formula, space group, case, experiment, method, remark, result
NiAg2Cu3, #10, -, -, DFT-r2SCAN, -, lowest zone-center optical phonon frequency (negative if imaginary) 61.27 cm⁻¹
Li5Ag, P-62m, -, -, DFT-r2SCAN, without LO-TO splitting, highest-frequency Γ mode without LO–TO splitting 375 cm⁻¹
CdHgZn2S4, #160, -, -, DFT-PBEsol, -, bulk elastic modulus 67 GPa
NbPd2, I4/mmm, -, -, DFT-PBEsol, -, lowest zone-center optical phonon frequency (negative if imaginary) 145.6 cm⁻¹
NaCuC2, #123, ε_biax = -1% in the (110) plane, unstrained NaCuC2 (P4/mmm): a = 3.766 Å (X-ray powder diffraction), DFT-r2SCAN, -, lattice constant a 3.714 angstrom; c-axis lattice parameter 4.864 angstrom; crystallographic density D_x 2.737 g/cm3; average nearest-neighbor distance 1.743 angstrom; d_min(C–first shell) 1.240 angstrom; first-shell C bond distance (max.) 1.240 angstrom
Al5Si, P-62m, -, -, DFT-r2SCAN, -, "ρ_ab (phonon-limited, 300 K) 5.358 μΩ·cm; phonon-limited resistivity along the c axis at 300 K 4.913 μΩ·cm; λ_ep 0.701; electronic MFP λ_e (T = 300 K) 10.92 nm"
Ag2CdGeSe2S2, #5, -, -, DFT-PBEsol, -, E_form -0.30 eV per atom
InGa3P2As2, #6, -, -, HSE03, -, calculated direct band gap 0.988 eV
FrCs3I4, #65, -, -, DFT-PBEsol, without LO-TO splitting, highest-frequency Γ mode without LO–TO splitting 64 cm⁻¹
YZrNi4Al2, #187, -, -, r²SCAN+rVV10, -, mean atomic volume 15.3 Å3/atom
Pb4CdS3Se2, #160, -, -, DFT-HSE06, -, lowest zone-center optical phonon frequency (negative if imaginary) 31.19 cm⁻¹
WVN, P2/m, -, -, r²SCAN+SOC, -, calculated energy gap 0.00 eV
TiSi4C5, I-4, "+3.6% biaxial strain in the (001) plane, other dimensions held", -, MS0, -, "strain-induced change in total energy 39.27 meV atom⁻¹; average in-plane normal stress (+ tensile, − compressive) 15.05 GPa"
CaPtAuIn, R3m, on the lattice of SrPtAuIn, -, r²SCAN-L, -, mean density of states in a window of roughly ±0.2 eV centred on E_F 0.480 states/eV per atom; Fermi-surface average of v_F 7.071 10⁵ m/s
Zn2OS, I-42d, -, -, DFT-r2SCAN, -, harmonic average of the effective mass of holes over crystal directions 0.551 m₀
CoPdP, #129, -, -, optB86b-vdW, doubtful: it includes the strain energy of another functional's geometry, E_form -0.62 eV per atom
BeCuAgGeTe4, #82, -, -, DFT-HSE06, doubtful, calculated energy gap 0.28 eV
K4Ca2Cd2BiSb3, #42, -, -, DFT-r2SCAN, -, E_form -0.77 eV per atom
Mo3Sb, #223, -, -, PET-OMat-S (machine-learned potential), without LO-TO splitting, highest-frequency Γ mode without LO–TO splitting 232 cm⁻¹
NaPt2S3, #166, -, -, vdW-DF2, -, mean atomic volume 22.2 Å3/atom
Na4GaI3Cl2, #8, -, -, DFT-PBEsol, -, longitudinal sound velocity v_l (polycrystalline) 3.039 km/s; shear sound speed (polycrystalline) 1.678 km/s; elastic Debye temperature θ_D 181.3 K
VAl2, #65, -, -, DFT-r2SCAN, -, mean density of states in a window of roughly ±0.2 eV centred on E_F 0.635 states/eV per atom; ħω_p (directional average) 3.839 eV; ρ_0λ averaged over transport directions 11.94 10⁻¹⁶ Ω m²
AuGaSSe, #160, -, -, HSE06+D3(BJ), -, mean density of states in a window of roughly ±0.2 eV centred on E_F 0.369 states/eV per atom
RbCd4P2As, #166, -, -, DFT-r2SCAN, doubtful: the gap is so narrow that the bands may be inverted, harmonic average of the effective mass of holes over crystal directions 0.085 m₀